Q: What does DFT-PBE give for the (001) face of tetragonal Au (I4/mmm) (10.1 Å film) (remark: doubtful)?
A: The density of states within about 0.2 eV of the Fermi energy is 0.244 states/eV per atom.

Task: estimate the DFT-PBEsol result for a neutral Si vacancy (next to 6 Ir and 3 Ti) in Ti3Ir3GeSi2 (P3) (27-atom cell).
Answer: density of states within about 0.4 eV of the Fermi energy 0.583 states/eV per atom

Q: What does DFT (r2SCAN) give for monoclinic TiHfN2 (P2/m) (remark: doubtful: it includes the strain energy of another functional's geometry)?
A: The formation energy per atom is -1.97 eV/atom.

Task: estimate the PBE0@PBE result for an atomically thin sheet of monoclinic Ga2AlIn3S3Se3 (Cm) (1 layer).
Answer: computed minimum direct band gap 2.902 eV

Task: estimate the rigid-ion Morse (force field) result for orthorhombic SnTiSrBaO6 (Pmmm).
Answer: cell volume per atom 13.1 Å³ per atom

Q: What does DFT-PBEsol give for substitutional carbon on the nitrogen site (site 2 of 2) in beta-Si3N4 (12.5% C) (remark: doubtful)?
A: The net spin magnetisation per cell is 0.111 μ_B and the maximum spin magnetic moment on a single atom is 0.047 μ_B.

Task: estimate the PET-OMat-S (machine-learned potential) result for the (010) face of sinoite (Si2N2O) (11.0 Å film).
Answer: E_surf 2.05 J m⁻²

Q: What does hybrid DFT (HSE06) give for a (11-20) film of Bi (about 12 Å thick, with Sb for the outermost Bi) (remark: doubtful: the step to a band edge, which was taken from another method's bands, may not hold here)?
A: The work function Φ is 4.68 eV.

Q: What does PET-MAD-S 1.6 (machine-learned potential) give for CdSbS2Br (C2/m)?
A: The formation energy per atom is -0.70 eV/atom.

Task: estimate the DFT-PBE result for FeCo8Se4S4 (I4/mmm).
Answer: cell volume per atom 15.0 Å³ per atom

Task: estimate the hybrid DFT (HSE06) result for trigonal W2Se3Te (P-3m1).
Answer: computed largest eigenvalue gap in the neighborhood of the Fermi level 0.914 eV and computed energy gap between occupied and unoccupied states 0.914 eV

Q: What does AM05 give for substitutional aluminum on the magnesium site in hexagonal Ga3Mg (P63/mmc) (1 in 6) (remark: doubtful)?
A: The density of states within about 0.4 eV of the Fermi energy is 0.433 states/eV per atom.

Q: What does DFT (LDA) give for a neutral native oxygen interstitial in B-Ta2O5 (C2/c) (28-atom cell, Ta-rich) (remark: doubtful: it includes the strain energy of another functional's geometry)?
A: The formation energy E_f is 5.60 eV.

Task: estimate the DFT (r2SCAN) result for rhombohedral ScLuY2O6 (R3).
Answer: cell length a 5.658 Å, c lattice constant 15.84 Å, ρ 5.602 g/cm^3, average distance from each atom to its closest neighbor 2.158 Å and mean nearest-neighbour (NN) distance of yttrium for a coordination number of 6 2.292 Å

Q: What does SevenNet-l3i5 (machine-learned potential) give for a neutral Na vacancy in KNaTiO3 (C2/c) (36-atom cell, from the pure elements)?
A: The formation energy E_f is 3.17 eV.

Q: What does PET-OMAD-S (machine-learned potential) give for substitutional phosphorus on the boron site in orthorhombic RuB2 (1 in 16)?
A: The substitution energy is 1.06 eV.

Q: What does PET-OMAD-S (machine-learned potential) give for P substituting for Se (site 1 of 3) in TaMoSe3Te (P3m1) (1 in 12) (remark: doubtful: it includes the strain energy of another functional's geometry)?
A: The substitution energy is 1.06 eV.

Task: estimate the HSEsol result for a sheet of GeSb2S2Te2 (R3m) (2 layers) (remark: doubtful: the step to a band edge, which was taken from another method's bands, may not hold here).
Answer: E_vac − E_CBM 4.14 eV

Task: estimate the HSE06+D3(BJ) result for 3C-SiC (F-43m).
Answer: computed energy band gap 2.26 eV
Measurements on SiC (F-43m) find a band gap of 2.2 eV (3C, bulk).

Task: estimate the DFT-PBE result for monoclinic Zr3Ge3N8 (C2).
Answer: formation energy per atom -0.63 eV/atom

Task: estimate the DFT-PBEsol result for TiNbCN (R3m).
Answer: density of states within about 0.2 eV of the Fermi energy 0.337 states/eV per atom

Q: What does DFT-PBE give for neutral nickel on the iron site in trigonal NiCoFe (P3m1) (under +1.5% of biaxial strain in the (0001) plane, 27-atom cell, from the pure elements)?
A: The formation energy E_f is -0.28 eV.

Q: What does PET-OMat-S (machine-learned potential) give for trigonal AlVSb (P3112)?
A: The bulk elastic modulus is 127 GPa.

Q: What does HSE03 give for the (100) face of tetragonal CuLaOSe (P4/nmm) (4.0 Å film)?
A: The computed energy band gap is 1.90 eV.
In experiments on bulk CuLaOSe (ZrCuSiAs type, P4/nmm), the band gap is 2.8 eV.

Task: estimate the DFT (r2SCAN) result for the (101) surface of SrFe2As2 (I4/mmm) (11.1 Å film) (remark: doubtful: it includes the strain energy of another functional's geometry).
Answer: E_surf 1.37 J m⁻²

Task: estimate the DFT (r2SCAN) result for orthorhombic TaZrTi2Ge4Si4 (C222).
Answer: formation energy per atom -0.41 eV/atom

Q: What does hybrid DFT (HSE06) give for an atomically thin sheet of ε-GaTe (P-6m2) (1 layer)?
A: The computed energy band gap is 2.21 eV.
As measured, GaTe (C2/m) has a band gap of 1.67 eV (nanostructure, 4 layers, room-temperature photoluminescence peak).

Q: What does DFT-PBEsol give for tetragonal Nb4K2RbCsO12 (I4/mmm)?
A: The formation energy per atom is -2.51 eV/atom.

Task: estimate the MEAM (force field) result for the (10-10) face of rhombohedral PtNi (R-3m) (3.9 Å film).
Answer: E_surf 1.80 J m⁻²

Q: What does HSE06+D3(BJ) give for the (010) face of orthorhombic In3PSb2 (Imm2) (13.4 Å film)?
A: The E_vac − E_CBM is 3.89 eV.

Q: What does AM05 give for monoclinic MoWSe4 (C2/m)?
A: The computed energy band gap is 0.79 eV.
As measured, Mo0.5W0.5Se2 (monolayer, P63/mmc) has an optical gap of 1.65 eV (monolayer, 12 K, photoluminescence).

Q: What does DFT-PBE give for the (11-20) face of trigonal Sn2GeSi (P3m1) (8.6 Å film, hydrogen-capped)?
A: The surface energy referenced to the bulk and molecular H2 is 0.135 J m⁻².